DFT results

Calculations on CsCl-type TlBr [Pm-3m] with LAK yield a TO phonon at Γ of 33.0 cm⁻¹. When it is measured, the zone-centre TO phonon is 43 cm⁻¹ (table mostly at 300 K). Calculations on LaPO4 [P2_1/c] (based on the r2SCAN crystal structure) with DD-r2SCANH with spin-orbit coupling yield a computed least direct gap of 9.32 eV. When it is measured, the optical gap is 8.0 eV (host exciton creation energy near 10 K). Calculations on rocksalt GdN with DFT (PBEsol) yield a spin moment of Gd of 6.85 μB. Experimentally, GdN (Fm-3m) has an ordered moment of 7 μB (film, 79.4 nm, for Gd, SQUID saturation magnetisation). Calculations on Cr7C3 [Pnma] with BEEF-vdW yield a lattice constant a of 4.504 Å, a lattice constant b of 6.921 Å and a lattice constant c of 12.071 Å. Experimentally, it has a = 4.526, b = 7.01, c = 12.142 Å (diffraction, on the paper's own axes).